| Formula | Symmetry | System | Functional | Result | experimental value |
|---|---|---|---|---|---|
| ordered Mg₀.₇₅Zn₀.₂₅O | No. 156 | [0001] axis strained uniaxially by +1% | DFT-HSE06 | theoretical lowest direct band-gap energy E_dir 3.701 eV | - |
| epsilon-MoO₃ | - | (001)-plane biaxial strain: +3% | r²SCAN+rVV10 | cell volume per atom 12.6 A^3/atom | unstrained MoO3 (Pnma): volume 12.69 Å³/atom (diffraction) |
| Ga₂BNAs₂ | No. 8 | - | TM | DOS within ~0.4 eV of E_F 0.101 states/eV per atom | - |
| InAlGa2Se6 | Cm | - | DFT-r2SCAN | cell volume per atom 23.8 A^3/atom | - |